Calculated properties

At the PET-OMAD-S (machine-learned potential) level, SiO2 (silicon(IV) oxide) [P6422] (-1% uniaxial deformation along [11-20]) shows a strain energy E_s of 0.522 meV/atom and a uniaxial stress σ (positive in tension) of -1.188 GPa.

At the MEAM (force field) level, Ni6FeMn [Fm-3m] shows a lowest zone-centre optic mode frequency (negative when imaginary) of 134.7 cm⁻¹.

At the PBE level, Sn2NiCu3Ag2 [Pm] (-3.6% equibiaxial strain in (001), other strain components zero) shows a computed bandgap of 0.00 eV.

At the SevenNet-0 (machine-learned potential) level, Ta6O13 [C2/m] (ε_biax = +1.6% in the (001) plane) shows a strain energy E_s of 4.170 meV/atom and a mean biaxial stress (tension positive) of 3.432 GPa.

According to r²SCAN, NbMoGe2Si2 [Pm] (-1.5% biaxial strain in the (001) plane) has a density of states N(E) averaged over approximately E_F ± 0.4 eV of 0.294 states/eV per atom, a strain energy E_s of 8.292 meV/atom and a mean biaxial stress (tension positive) of -5.749 GPa.

At the PET-OMAD-S (machine-learned potential) level, Ru2WTi [P4/mmm] (ε_biax = +1.5% in the (001) plane) shows an atomic volume of 14.4 Å³/atom.

According to PBEsol, zinc-blende MgSe [F-43m] has an ε_s of 7.2.

Measurements on unstrained BaMnO3 (P63/mmc) find an ordered moment of 1.31 μB (for Mn, 1.7 K, neutron powder diffraction). According to PBEsol, 2H-BaMnO3 [P63/mmc] (+0.75% biaxial strain in the (0001) plane) has a highest spin moment of any atom of 2.673 μ_B, a strain energy E_s of 0.864 meV/atom and a mean biaxial stress (tension positive) of 1.581 GPa.